Computed values

compound	symmetry	case	method	result	measured
wurtzite ZnO	P63mc	+2.4% uniaxial strain along [0001], other dimensions held	LDA	lowest optical phonon at the zone centre (negative if imaginary) 91.82 cm⁻¹	-
sodium mercury phosphide NaHgP	No. 186	-	PBE	lowest optical phonon at the zone centre (negative if imaginary) 20.81 cm⁻¹	-
GaS (gallium(II) sulfide)	-	2D form, +2.4% in-plane biaxial strain	RPBE	lowest optical phonon at the zone centre (negative if imaginary) 68.19 cm⁻¹	-
Pb2SSe	No. 166	[1-100] axis strained uniaxially by -0.5%	PET-MAD-S 1.6 (machine-learned potential)	lowest optical phonon at the zone centre (negative if imaginary) 45.83 cm⁻¹	-
2H-cuprous aluminate	No. 194	ε_biax = +2.4% in the (0001) plane, all other strains zero	r²SCAN	lowest optical phonon at the zone centre (negative if imaginary) 78.92 cm⁻¹; mean electronic relative permittivity 5.113	unstrained CuAlO2 (R-3m): electronic permittivity = 3.6 (single crystal, along c, refractive index from interference fringes)
B1 scandium monosulfide	-	under biaxial strain of +1.5% in the (110) plane	PBE	lowest optical phonon at the zone centre (negative if imaginary) 273.3 cm⁻¹	-
HfZrSiGe	No. 25	-	PET-OMAD-S (machine-learned potential)	lowest optical phonon at the zone centre (negative if imaginary) -59.46 cm⁻¹	-
hcp Rh	P63/mmc	-	revPBE	lowest optical phonon at the zone centre (negative if imaginary) 144.5 cm⁻¹	-
Th2Ga intermetallic	No. 140	-	PET-MAD-S 1.6 (machine-learned potential)	lowest optical phonon at the zone centre (negative if imaginary) 63.36 cm⁻¹	-
Co2CuAl2 intermetallic	No. 160	-	PET-OMat-S (machine-learned potential)	lowest optical phonon at the zone centre (negative if imaginary) 84.11 cm⁻¹	-
indium manganese hydride InMnH3	No. 160	-	PBEsol	lowest optical phonon at the zone centre (negative if imaginary) 92.26 cm⁻¹	-
LiInTe2 (lithium indium telluride)	No. 156	under biaxial strain of +2.25% in the (0001) plane	PBEsol	lowest optical phonon at the zone centre (negative if imaginary) 32.14 cm⁻¹	-
GdPtHgCd	F-43m	-	PBE	lowest optical phonon at the zone centre (negative if imaginary) 52.28 cm⁻¹	-
cubic SrTiO3	Pm-3m	+1.6% biaxial strain in the (110) plane	rigid-ion Morse (force field)	lowest optical phonon at the zone centre (negative if imaginary) 151.6 cm⁻¹	-
SnGeSe2	R-3m	+2.4% uniaxial strain along [11-20]	PBEsol	lowest optical phonon at the zone centre (negative if imaginary) -66.59 cm⁻¹	-
scandium indium gallium oxide ScIn2GaO6	No. 146	under biaxial strain of -1.2% in the (0001) plane	SevenNet-l3i5 (machine-learned potential)	lowest optical phonon at the zone centre (negative if imaginary) 130.9 cm⁻¹	-